DFT results

crystal; symmetry; system; lab value; functional; remark; result
NiSrTeO6; P312; +3.6% biaxial (0001) strain at constant perpendicular cell length; -; DD-RSH-CAM+SOC; -; calculated smallest direct gap 4.346 eV
Ba2Y2O5; C2/m; -3% uniaxial strain along [100]; -; HSE06; -; calculated smallest direct gap 4.395 eV
PbMg4SiO8; P3m1; -; -; RS-DDH; -; calculated smallest direct gap 4.771 eV
HfSn2O6; P-31m; on the lattice of HfPt2O6; -; r2SCANh; -; calculated smallest direct gap 5.098 eV
Y2InSc3N6; Pmmm; -; -; WC; -; calculated smallest direct gap 0.417 eV
gallium germanium telluride (GaGeTe); C2/m; uniaxially strained by +2.25% along [100]; -; PBE0-1/3; -; calculated smallest direct gap 1.525 eV
AlGaMgO4; R3m; fixed MgInAlO4 cell; -; r2SCAN+rVV10; -; calculated smallest direct gap 2.918 eV
PtSn2S4Se2; P3m1; -; -; LDA; -; calculated smallest direct gap 1.267 eV
magnesium telluride (MgTe); R-3m; +2% strain along [11-20], no Poisson relaxation; unstrained MgTe (F-43m): band gap = 3.5 eV (quoted in the Experimental column of Table 1); HSE06+D3; -; "calculated smallest direct gap 2.910 eV; energy relative to the unstrained cell 2.121 meV/atom; uniaxial stress, positive in tension 1.065 GPa"
M'-yttrium tantalate; P2/c; under biaxial strain of +2% in the (100) plane; unstrained YTaO4 (C2/c): optical gap = 5.0 eV (single crystal, absorption edge from Tauc plots of polarized transmittance); optB88-vdW; -; calculated smallest direct gap 4.387 eV
SnPb4STe4; R-3m; under biaxial strain of +2% in the (10-10) plane; -; r2SCAN+rVV10; -; calculated smallest direct gap 0.635 eV
In7PAs6; R3m; at 2 GPa; -; HSE06; -; calculated smallest direct gap 0.676 eV
Au2Ca4AsP; P2/m; -; -; r2SCAN; -; calculated smallest direct gap 0.334 eV
WN2; P-6m2; +1.2% biaxial strain in the (10-10) plane; -; N12-SX; -; calculated smallest direct gap 2.013 eV
CaCuBiTe3; P21/m; -; -; SCAN0; -; calculated smallest direct gap 2.256 eV
Mg2Al2Se5; P-3m1; -; -; r2SCAN+D3(BJ); -; calculated smallest direct gap 1.891 eV
KNaSe6At2; R3; -; -; PBEsol; -; calculated smallest direct gap 1.060 eV
BaCu2HfSe4; I222; -; -; DD-r2SCANH; -; calculated smallest direct gap 2.624 eV
SiP; P-3m1; -0.5% biaxial strain in the (0001) plane; unstrained SiP (Cmc21): band gap = 1.71 eV; TASK; -; calculated smallest direct gap 2.680 eV
CdS; P63mc; -; CdS (sphalerite, F-43m): band gap = 2.42 eV (298 K); PBE0; -; calculated smallest direct gap 2.835 eV
CaRuO4; I41/a; -1% biaxial strain in the (001) plane; -; r2SCAN0; -; "calculated smallest direct gap 3.389 eV; largest spin moment on one atom 1.190 μB"
MgLa2TiO6; C2/m; -; -; r2SCAN; -; calculated smallest direct gap 3.809 eV
B3P2Sb; P3m1; under biaxial strain of +0.75% in the (0001) plane; -; HSE06; -; calculated smallest direct gap 2.213 eV
GaIn2Y2N5; R-3m; under biaxial strain of -1.5% in the (10-10) plane; -; HSE06; -; "calculated smallest direct gap 2.563 eV; energy relative to the unstrained cell 5.621 meV/atom; mean in-plane stress, positive in tension -5.007 GPa"
Mg3HgSe4; Cmmm; -; -; PBEsol; doubtful: the gap is so narrow that the bands may be crossed or inverted; calculated smallest direct gap 0.101 eV
zinc silicon nitride (ZnSiN2); R3m; at 10 GPa; -; vdW-DF2; -; calculated smallest direct gap 1.445 eV
Na2KAs; Fm-3m; -; -; PBEsol+D3(BJ); -; calculated smallest direct gap 0.875 eV
yttrium pentaphosphide (YP5); P21/m; uniaxially strained by +1.6% along [010]; -; r2SCAN; -; calculated smallest direct gap 0.957 eV
In4BAs5; I-4; -; -; HSE06; -; "calculated smallest direct gap 0.853 eV; hole mass (harmonic mean over directions) 0.117 m_e"
In3ScS6; R3; -; -; r2SCAN; -; calculated smallest direct gap 2.016 eV
MgSe; P42/mnm; -; MgSe (zinc blende, F-43m): band gap = 4.05 eV (300 K); evGW0@r2SCAN; -; calculated smallest direct gap 4.506 eV
Lu2O2Te; P-3m1; fixed Lu2O2Se cell; -; r2SCAN+D3(BJ); -; calculated smallest direct gap 1.135 eV